Computed values

At the r²SCAN+U fit to orders level, monoclinic LiFeO2 (P21) (transition: Néel) shows a mean-field Néel temperature by the fit to orders of 1061 K, a Curie-Weiss temperature by the fit to orders of -1102 K, a magnon bandwidth by the fit to orders of 114 meV and a magnon speed by the fit to orders of 33.4 km/s. According to r²SCAN+U fit to orders, mean field, RbFeO2 (P41212) (transition: Néel) has a mean-field Néel temperature by the fit to orders of 1337 K. At the r²SCAN+U fit to orders level, tetragonal Li3MnFe2F12 (I41md) (transition: Néel) shows a mean-field Néel temperature by the fit to orders of 159 K, a Curie-Weiss temperature by the fit to orders of -160 K, a magnon bandwidth by the fit to orders of 20 meV and a magnon speed by the fit to orders of 5.6 km/s. According to r²SCAN+U fit to orders, LiCoO2 (Pna21) (transition: Néel) has a mean-field Néel temperature by the fit to orders of 570 K, a Curie-Weiss temperature by the fit to orders of -650 K, a magnon bandwidth by the fit to orders of 73 meV and a magnon speed by the fit to orders of 24.7 km/s. At the r²SCAN fit to orders, mean field level, tetragonal CrO (P42/mmc) (transition: Néel) shows a mean-field Néel temperature by the fit to orders of 1165 K. At the r²SCAN fit to orders, mean field level, orthorhombic BaCuFeS3 (Ama2) (transition: Néel) shows a mean-field Néel temperature by the fit to orders of 1588 K. According to r²SCAN+U+rVV10 fit to orders, orthorhombic CoI2 (Pna21) (transition: Néel) has a mean-field Néel temperature by the fit to orders of 126 K, a Curie-Weiss temperature by the fit to orders of -129 K, a magnon bandwidth by the fit to orders of 22 meV and a magnon speed by the fit to orders of 8.9 km/s. Measurements on CoI2 (P-3m1) find a Curie-Weiss temperature of 0 K. At the r²SCAN fit to orders, mean field level, tetragonal Ba2Ag2NiO2Se2 (I4/mmm) (transition: Néel) shows a mean-field Néel temperature by the fit to orders of 394 K. According to r²SCAN+U fit to orders, orthorhombic KFeO2 (Pna21) (transition: Néel) has a mean-field Néel temperature by the fit to orders of 1267 K, a Curie-Weiss temperature by the fit to orders of -1331 K, a magnon bandwidth by the fit to orders of 130 meV and a magnon speed by the fit to orders of 40.4 km/s. According to r²SCAN+U fit to orders, tetragonal MnO (I-4m2) (transition: Néel) has a mean-field Néel temperature by the fit to orders of 419 K, a Curie-Weiss temperature by the fit to orders of -1128 K, a magnon bandwidth by the fit to orders of 79 meV and a magnon speed by the fit to orders of 27.3 km/s. In experiments on MnO (fcc, Fm-3m), the Curie-Weiss temperature is -610 K. At the r²SCAN+rVV10 fit to orders, mean field level, tetragonal CsCrTe (P4/nmm) shows a mean-field Néel temperature by the fit to orders of 1018 K. According to r²SCAN fit to orders, orthorhombic Mn3SeS2 (Cmcm) (transition: Néel) has a mean-field Néel temperature by the fit to orders of 713 K, a Curie-Weiss temperature by the fit to orders of -1090 K, a magnon bandwidth by the fit to orders of 90 meV and a magnon speed by the fit to orders of 41.0 km/s. At the r²SCAN+U fit to orders level, Mn2SiO4 (Fddd) (transition: Néel) shows a mean-field Néel temperature by the fit to orders of 152 K, a Curie-Weiss temperature by the fit to orders of -144 K, a magnon bandwidth by the fit to orders of 18 meV and a magnon speed by the fit to orders of 5.3 km/s. In the lab, Mn2SiO4 (orthorhombic, Pnma) shows a Curie-Weiss temperature of -163 K. According to r²SCAN fit to orders, mean field, trigonal Cs4Fe4O7F2 (P321) (transition: Néel) has a mean-field Néel temperature by the fit to orders of 1868 K. At the r²SCAN+U+rVV10 fit to orders, mean field level, tetragonal Tl2CoMnCl6 (P4/mmm) shows a mean-field Néel temperature by the fit to orders of 259 K. According to r²SCAN+U fit to orders, orthorhombic Ni3O4 (Cmmm) (transition: Néel) has a mean-field Néel temperature by the fit to orders of 407 K, a Curie-Weiss temperature by the fit to orders of -426 K, a magnon bandwidth by the fit to orders of 111 meV and a magnon speed by the fit to orders of 39.9 km/s. At the r²SCAN+U+rVV10 fit to orders level, cubic Ba2MnTeO6 (Fm-3m) (transition: Néel) shows a mean-field Néel temperature by the fit to orders of 72 K, a Curie-Weiss temperature by the fit to orders of -200 K, a magnon bandwidth by the fit to orders of 14 meV and a magnon speed by the fit to orders of 8.9 km/s. Experimentally, it has a Curie-Weiss temperature of -168 K (from the magnetic susceptibility, on a powder). At the r²SCAN+rVV10 fit to orders, mean field level, Li3MnPS (P4/nmm) (transition: Néel) shows a mean-field Néel temperature by the fit to orders of 1680 K. According to r²SCAN+U fit to orders, monoclinic NiFeOF3 (P21) (transition: Néel) has a mean-field Néel temperature by the fit to orders of 659 K, a Curie-Weiss temperature by the fit to orders of -686 K, a magnon bandwidth by the fit to orders of 77 meV and a magnon speed by the fit to orders of 19.7 km/s. According to r²SCAN+U fit to orders, MnFe2O3(OH)3 (Pmn21) (transition: Néel) has a mean-field Néel temperature by the fit to orders of 508 K, a Curie-Weiss temperature by the fit to orders of -703 K, a magnon bandwidth by the fit to orders of 67 meV and a magnon speed by the fit to orders of 24.2 km/s. According to r²SCAN+U fit to orders, mean field, perovskite RbMnF3 (transition: Néel) has a mean-field Néel temperature by the fit to orders of 106 K. According to r²SCAN fit to orders, orthorhombic CuMnSeI (I212121) (transition: Néel) has a mean-field Néel temperature by the fit to orders of 312 K, a Curie-Weiss temperature by the fit to orders of -312 K, a magnon bandwidth by the fit to orders of 32 meV and a magnon speed by the fit to orders of 14.2 km/s. At the r²SCAN+U fit to orders, mean field level, KFeF5 (P4/mmm) (transition: Néel) shows a mean-field Néel temperature by the fit to orders of 385 K. At the r²SCAN+U fit to orders level, orthorhombic MgFeCl4 (Fdd2) (transition: Néel) shows a mean-field Néel temperature by the fit to orders of 38 K, a Curie-Weiss temperature by the fit to orders of -59 K, a magnon bandwidth by the fit to orders of 5 meV and a magnon speed by the fit to orders of 1.8 km/s.